LDA gives Ge2SiN4 (Fd-3m, #227) ((001) biaxial strain, ε∥ = -2.25%, ε⊥ = 0) a calculated direct band gap of 1.773 eV.
HSE06 predicts that ZnK2Se2 (Ibam, #72) has a calculated direct band gap of 3.142 eV. In experiments on it, the band gap is 3.4 eV (powder, diffuse reflectance).
HSE06 predicts that SrB6 (Pm-3m, #221) has a calculated direct band gap of 0.409 eV. When it is measured, the band gap is 1.0 eV (cubic hexaboride (CaB6 type), 20 K, ARPES).
DD-RSH-CAM predicts that CSe2 (Pbcn) (at 2 GPa) has a calculated direct band gap of 3.171 eV.